Calculated properties

At the WC level, Ag4Al (Immm) (at 5 GPa) shows a theoretical E<sub>gap</sub> of 0.00 eV. At the HSE06 hybrid DFT level, Al<sub>2</sub>GaSb<sub>3</sub> (R3) shows a theoretical E<sub>gap</sub> of 1.10 eV. At the evGW@r²SCAN level, TlHfS<sub>2</sub>Cl (P2<sub>1</sub>/m) (+1.5% uniaxial deformation along [010]) shows a theoretical E<sub>gap</sub> of 3.04 eV. According to rVV10, ordered SnS<sub>1.5</sub>Te<sub>0.5</sub> (P-3m1) has a theoretical E<sub>gap</sub> of 0.32 eV. According to RS-DDH, Al<sub>3</sub>AsSb<sub>2</sub> (I-4m2) (-3% uniaxial deformation along [001]) has a theoretical E<sub>gap</sub> of 1.35 eV. At the HSE06 hybrid DFT level, ZrIr<sub>2</sub>Zn (P4/mmm) (under biaxial strain of +1.5% in the (110) plane, other dimensions fixed) shows a theoretical E<sub>gap</sub> of 0.00 eV. At the HSE06 hybrid DFT level, CuGaCl<sub>4</sub> (I-4) (under biaxial strain of +2% in the (001) plane, other dimensions fixed) shows a theoretical E<sub>gap</sub> of 3.90 eV. According to HSE06 hybrid DFT, LiNbOsSn (F-43m) has a theoretical E<sub>gap</sub> of 0.95 eV. At the DFT (PBEsol) level, MgZrIn<sub>6</sub> (P4/mmm) shows a theoretical E<sub>gap</sub> of 0.00 eV. According to r²SCAN+SOC, Li<sub>3</sub>Ag<sub>2</sub>AuAt<sub>6</sub> (P31m) has a theoretical E<sub>gap</sub> of 0.60 eV. At the BEEF-vdW level, Rb<sub>2</sub>Na<sub>2</sub>MgZn<sub>3</sub>As<sub>4</sub> (Fmm2) (1.5 GPa) shows a theoretical E<sub>gap</sub> of 0.29 eV. At the TASK level, Pb<sub>5</sub>HgSe<sub>3</sub>Te<sub>3</sub> (P3m1) shows a theoretical E<sub>gap</sub> of 0.89 eV. According to HSE06 hybrid DFT, SrThF6 (R-3) has a theoretical E<sub>gap</sub> of 8.67 eV. According to DD-PBE0, 15R-SiC (-0.8% isotropic strain within the (11-20) plane) has a theoretical E<sub>gap</sub> of 2.85 eV. Experiment gives unstrained SiC (15R, R3m) a band gap of 2.99 eV. According to HSE06 hybrid DFT, VMo3N4 (P-6m2) (+2.4% shear strain between [0001] and [1-100]) has a theoretical E<sub>gap</sub> of 0.00 eV. According to HISS+SOC, SrPbO<sub>3</sub> (R-3) has a theoretical E<sub>gap</sub> of 3.70 eV. In experiments on SrPbO3 (Pnma), the band gap is 1.76 eV (optical).